Calculated properties

triclinic Al11Mn4 was studied in DFT-r2SCAN, where its net magnetic moment equals 0.1 μB/atom.
TaTlF6 in P312 was studied in DFT-r2SCAN, where its theoretical least direct gap equals 5.54 eV.
Within DFT-r2SCAN, SnNi4Ce in F-43m is found to have a volume of 15 Å³/atom.
Within DFT-HSE06, CsKFe4O7 in P312 is found to have a largest atomic moment of 4.04 μB and a magnetisation of 0.00 T.
chalcopyrite copper indium sulfide was studied in r²SCAN+rVV10, where its net magnetic moment equals 0.0 μB/atom.
D024 Pd3Zr in P63/mmc was studied in DFT-r2SCAN, where its volume equals 16 Å³/atom. In experiments on it, the volume is 15.74 Å³/atom (diffraction).
Within r²SCAN+rVV10 fit to orders, Ga4FeN5 in C2 (transition: Néel) is found to have a Curie-Weiss temperature by the fit to orders of -1945 K, a magnon bandwidth by the fit to orders of 178 meV and a magnon speed by the fit to orders of 62.8 km/s.
Within r²SCAN+D4, P4O7 in P-1 is found to have a density of 2.51 g/cm³ and an energy above competing phases of 124 meV/atom.
TaHS2 in P3m1 was studied in DFT-PBE, where its net magnetic moment equals 0.0 μB/atom.
PbHgSr in P3m1 was studied in DFT-r2SCAN, where its shear modulus equals 15 GPa and its Young's modulus equals 40 GPa.
Within r²SCAN+U, Fe7Ge4O16 in P2/m is found to have a volume of 11 Å³/atom.
Within DFT-r2SCAN, Zr3Ba3O6N2 in P4/mmm is found to have a density of 5.95 g/cm³, an energy above competing phases of 62 meV/atom and a cohesive energy of 6.50 eV/atom.
Within DFT-r2SCAN, defect chalcopyrite CdGa2Te4 in I-4 is found to have a density of 5.50 g/cm³ and an energy above competing phases of -19 meV/atom. In the lab, it shows a density of 5.77 g/cm³ (defect chalcopyrite).
Ag3AsSe3 in R3c was studied in DFT-PBE, where its density equals 6.02 g/cm³, its energy above competing phases equals 11 meV/atom and its cohesive energy equals 2.73 eV/atom.
Within DFT-PBE, Ir4Os2LaB2 in I4/mmm is found to have a net magnetic moment of 0.0 μB/atom.
Within DFT-HSE06, HgTlKF6 in P-6 is found to have a theoretical least direct gap of 3.65 eV.
Within r²SCAN+U, AlFeO3 in R32 is found to have a net magnetic moment of 0.0 μB/atom. As measured, AlFeO3 (orthorhombic, Pna21) has a saturation moment per atom of 0.08 μB (powder, approximate, spontaneous magnetization per Fe).
Within DFT-r2SCAN, Mn3CuTe3Br in P63/mmc is found to have a largest altermagnetic splitting of 0.39 eV, a mean altermagnetic splitting of 0.059 eV and a lead of the best altermagnetic order over the best other of 26.8 meV per magnetic atom.
magnesium iodate in P21 was studied in diffusion Monte Carlo on cohesion (with LDA's fixed nodes), where its cohesive energy by diffusion Monte Carlo equals 3.20 eV per atom.
Na2RuO6H6 in P-1 was studied in r²SCAN+rVV10, where its formation energy equals -1.3 eV/atom.
GaCu2Se2I in P-4m2 was studied in r²SCAN+rVV10, where its bulk modulus equals 63 GPa.
InScSe2 in R-3m was studied in DFT-r2SCAN (remark: the crystal is unstable), where its energy to give off solid Se equals 1.04 eV per Se atom.
Within DFT-r2SCAN, HoPd2Sb in Fm-3m is found to have a density of 10.81 g/cm³ and a states at Fermi level of 0.29 per eV per atom.
Within r²SCAN+rVV10, CrHgF6 in R-3 is found to have a net magnetic moment of 0.0 μB/atom.
ZrFe2Br10 in C2/m was studied in r²SCAN+rVV10, where its volume equals 29 Å³/atom.
Within r²SCAN+D4, CuAu3I4 in C2/m is found to have a net magnetic moment of 0.0 μB/atom.
Pt2CsO3 in R-3m was studied in DFT-r2SCAN, where its electronic permittivity by r2SCAN equals 5.52.
Within DFT-PBE, Zr3N4 in I-43d is found to have a formation energy of -1.3 eV/atom.
Within DFT-r2SCAN, orthorhombic Ag2SO4 in Fddd is found to have a formation energy of -1.0 eV/atom. As measured, it has a formation enthalpy of -170 kcal/mol (298 K).
YCs3F6 in Fm-3m was studied in DFT-PBE, where its theoretical band gap equals 5.9 eV.
RuLiO2F2 in I41md was studied in PBE, unrelaxed, where its mean altermagnetic splitting in PBE equals 0.093 eV, its largest altermagnetic splitting in PBE equals 0.38 eV, its spin polarisation of a current along its best direction in PBE equals 72 % and its largest site moment in PBE equals 0.39 μB.
rock-salt cesium bromide was studied in DFT-PBE, where its density equals 3.50 g/cm³, its energy above competing phases equals -1147 meV/atom and its cohesive energy equals 2.86 eV/atom. Experiment gives CsBr (CsCl structure, Pm-3m) a density of 4.454 g/cm³ (300 K, X-ray). Experiment gives CsBr (Pm-3m) a cohesive energy of 141.9 kcal/mol.